Task: estimate the PBEsol result for Hg2Zn3S3Se2 (R3m) (remark: without LO-TO splitting).
Answer: highest optical phonon frequency at Γ 328 cm⁻¹

Q: What does r²SCAN give for Bi2Ca2Cd (Cmc2_1) (in the Sr2CdBi2 lattice) (remark: without LO-TO splitting)?
A: The highest optical phonon frequency at Γ is 175 cm⁻¹.

Task: estimate the r²SCAN result for Cd2Te3Zn (P3m1) ((0001) in-plane biaxial strain of +1%) (remark: without LO-TO splitting).
Answer: highest optical phonon frequency at Γ 177 cm⁻¹

Q: What does PBEsol give for half-Heusler titanium nickel tin (remark: without LO-TO splitting)?
A: The highest optical phonon frequency at Γ is 254 cm⁻¹.
In the lab, it shows a highest zone-centre phonon of 255 cm⁻¹ (Raman spectroscopy).

Task: estimate the HSE06 result for BaGaMgSn2 (I-4m2) (remark: without LO-TO splitting).
Answer: highest optical phonon frequency at Γ 221 cm⁻¹

Task: estimate the HSE06 result for vanadium diantimonide (I4/mcm) (-3% (110) biaxial strain, out-of-plane dimension fixed) (remark: without LO-TO splitting).
Answer: highest optical phonon frequency at Γ 306 cm⁻¹

Q: What does PET-OMat-S (machine-learned potential) give for Cd3GaIn2P3Se3 (Cm) ((010) in-plane biaxial strain of +0.8%) (remark: without LO-TO splitting)?
A: The highest optical phonon frequency at Γ is 320 cm⁻¹.

Task: estimate the PBEsol result for Cu2InO2ScTe2 (P4mm) (remark: without LO-TO splitting).
Answer: highest optical phonon frequency at Γ 498 cm⁻¹

Task: estimate the EAM (force field) result for TaMo7 (I4/mmm) (remark: without LO-TO splitting).
Answer: highest optical phonon frequency at Γ 273 cm⁻¹

Task: estimate the PBEsol result for fluorite-type lutetium dihydride (shear strain of +4.5% between the [001] and [110] directions) (remark: without LO-TO splitting).
Answer: highest optical phonon frequency at Γ 1217 cm⁻¹
Measurements on unstrained LuH2 (Fm-3m) find a highest zone-centre phonon of 1200 cm⁻¹ (powder, Raman spectroscopy).

Task: estimate the PET-OMat-S (machine-learned potential) result for Al4As2PSb (P-4m2) (in the Ga4PAs2Sb lattice) (remark: without LO-TO splitting).
Answer: highest optical phonon frequency at Γ 404 cm⁻¹

Q: What does MACE-MPA-0 (machine-learned potential) give for In3Ni2 (P-3m1) (under uniaxial strain of -1.6% in the [11-20] direction) (remark: without LO-TO splitting)?
A: The highest optical phonon frequency at Γ is 190 cm⁻¹.

Task: estimate the HSE06 result for spinel CdIn2O4 (Fd-3m) (+0.5% uniaxial strain along [001]) (remark: without LO-TO splitting).
Answer: highest optical phonon frequency at Γ 610 cm⁻¹

Q: What does HSE06 give for CoGeV (P6_3/mmc) ((0001) in-plane biaxial strain of -0.8%) (remark: without LO-TO splitting)?
A: The highest optical phonon frequency at Γ is 318 cm⁻¹.

Task: estimate the r²SCAN+D3(BJ) result for Mo2SeTe3 (Pm) (under uniaxial strain of -3% in the [100] direction) (remark: without LO-TO splitting).
Answer: highest optical phonon frequency at Γ 317 cm⁻¹

Task: estimate the PBEsol result for GaNSrZn (P4/nmm) (remark: without LO-TO splitting).
Answer: highest optical phonon frequency at Γ 721 cm⁻¹

Task: estimate the HSE06 result for BaPb2 (P-3m1) (remark: without LO-TO splitting).
Answer: highest optical phonon frequency at Γ 108 cm⁻¹

Q: What does PBEsol give for C2CuNa (P4/mmm) (under uniaxial strain of +0.5% in the [100] direction) (remark: without LO-TO splitting)?
A: The highest optical phonon frequency at Γ is 1966 cm⁻¹.

Task: estimate the HSE12 result for CaGeZn (F-43m) (remark: without LO-TO splitting).
Answer: highest optical phonon frequency at Γ 225 cm⁻¹

Task: estimate the MACE-MPA-0 (machine-learned potential) result for ω-Fe (P6/mmm) (remark: without LO-TO splitting).
Answer: highest optical phonon frequency at Γ 199 cm⁻¹

Task: estimate the PBEsol result for indium(III) oxide (Pbcn) ((010) in-plane biaxial strain of -3%) (remark: without LO-TO splitting).
Answer: highest optical phonon frequency at Γ 630 cm⁻¹
As measured, unstrained In2O3 (cubic bixbyite, Ia-3) has a highest zone-centre phonon of 636.2 cm⁻¹ (single crystal, 10 K, Raman spectroscopy).

Q: What does PBEsol give for CCa2Fe2Ge2 (C2/m) (remark: without LO-TO splitting)?
A: The highest optical phonon frequency at Γ is 877 cm⁻¹.

Task: estimate the PBEsol+D3 result for GaLiSSe (I2_12_12_1) (remark: without LO-TO splitting).
Answer: highest optical phonon frequency at Γ 417 cm⁻¹

Task: estimate the r²SCAN result for atokite (Pd3Sn) ((110) in-plane biaxial strain of +3%) (remark: without LO-TO splitting).
Answer: highest optical phonon frequency at Γ 200 cm⁻¹